DFT results

cubic Sm2O3
functional: r²SCAN
remark: without LO-TO splitting
top optical phonon: 566 cm⁻¹
measured: highest zone-centre phonon = 554 cm⁻¹ (powder, Raman)

tetragonal GaMoO4F in P4/nmm, #129
functional: r²SCAN
remark: has imaginary modes; without LO-TO splitting
top optical phonon: 999 cm⁻¹

monoclinic LiAlAs2O7 in C2, #5
functional: r²SCAN
remark: without LO-TO splitting
top optical phonon: 972 cm⁻¹

SrRhF6 in R-3
functional: r²SCAN
remark: has imaginary modes; without LO-TO splitting
top optical phonon: 600 cm⁻¹

hexagonal SrNb4O11 in P6322, #182
functional: r²SCAN
remark: without LO-TO splitting
top optical phonon: 882 cm⁻¹

orthorhombic LaYO3 in Ibca, #73
functional: r²SCAN
remark: without LO-TO splitting
top optical phonon: 558 cm⁻¹

4H-PbI2
functional: r2SCAN+rVV10
remark: without LO-TO splitting
top optical phonon: 127 cm⁻¹
measured: PbI2 (P-3m1): highest zone-centre phonon = 93.97 cm⁻¹ (film, Raman spectroscopy)

triclinic Sr2RhZrO6 in P-1, #2
functional: r²SCAN
remark: has imaginary modes; without LO-TO splitting
top optical phonon: 802 cm⁻¹

orthorhombic In2HfF11 in Ibam, #72
functional: r²SCAN
remark: has imaginary modes; without LO-TO splitting
top optical phonon: 628 cm⁻¹

rhombohedral CrNb3(PO4)6 in R3, #146
functional: r2SCAN+U
remark: without LO-TO splitting
top optical phonon: 1294 cm⁻¹

cubic GaCr5Se8 in F-43m, #216
functional: r²SCAN
remark: without LO-TO splitting
top optical phonon: 277 cm⁻¹

monoclinic Cs3(HSeO4)(SeO4) in P21/m, #11
functional: r²SCAN
remark: without LO-TO splitting
top optical phonon: 2416 cm⁻¹